{"compound": "tetragonal LiAlS₂", "space_group": "I4̄2d", "method": "r2SCAN", "heat of formation [eV per atom]": -1.5}
{"compound": "tetragonal NiBe₇C₂", "space_group": "I4/mmm", "system": "spin polarisation off", "method": "r2SCAN", "compression modulus [GPa]": 179}
{"compound": "monoclinic TlBiP₂S₆", "space_group": "P2₁", "method": "HSE06", "theoretical minimum direct band gap [eV]": 2.71, "observed": "band gap 1.81 eV (optical)"}
{"compound": "HgIr2O6", "space_group": "C2/m", "method": "r2SCAN", "magnetic moment [μ_B/atom]": 0.0}
{"compound": "AuNbI6", "space_group": "C2/m", "method": "r2SCAN+rVV10", "heat of formation [eV per atom]": -0.3}
{"compound": "cubic NaHfFeH₆", "space_group": "F4̄3m", "system": "spin polarisation off", "method": "PBE", "theoretical E_g [eV]": 0.0}
{"compound": "monoclinic ordered Ba₀.₅Sr₀.₅I₂", "space_group": "P2/m", "method": "DD-r2SCANH with spin-orbit coupling", "difference between the lowest direct and fundamental band gaps (E_dir − E_g) in DD-r2SCANH [eV]": 0.01}
{"compound": "trigonal NaAgSnSe₂", "space_group": "P3̄m1", "method": "HSEsol", "volume per atom [A^3/atom]": 25}
{"compound": "NiZr2S4", "space_group": "Pm", "method": "r2SCAN", "magnetic moment [μ_B/atom]": 0.0}
{"compound": "hexagonal Hf₃Ti₂Ga₃", "space_group": "P6₃/mcm", "method": "r2SCAN", "max. atomic moment [μB]": 0.56, "saturation magnetization [T]": 0.14, "abs(P(E_F)) [%]": 34, "energy advantage of parallel spin alignment over the best alternative arrangement [meV per magnetic atom]": 2}
{"compound": "tetragonal LiInSnTe₄", "space_group": "I4̄", "method": "HSE06", "theoretical minimum direct band gap [eV]": 1.71}
{"compound": "orthorhombic KNbWO₆", "space_group": "Pmn2₁", "method": "PBEsol", "calculated density [g cm⁻³]": 5.68}
{"compound": "orthorhombic K₂NiF₅", "space_group": "Cmmm", "method": "r2SCAN+U", "max. atomic moment [μB]": 0.90, "saturation magnetization [T]": 0.00, "energy advantage of parallel spin alignment over the best alternative arrangement [meV per magnetic atom]": -89}
{"compound": "cubic SrSnF₆", "space_group": "Fm3̄m", "method": "PBE0", "heat of formation [eV per atom]": -3.2}
{"compound": "monoclinic Ag₅Zn₂Fe₃O₁₀", "space_group": "C2", "method": "r2SCAN", "remark": "the magnetic order is undecided", "magnetic moment [μ_B/atom]": 0.1}
{"compound": "tetragonal MnAlAs₂", "space_group": "I4̄2d", "method": "r2SCAN", "theoretical E_g [eV]": 0.0}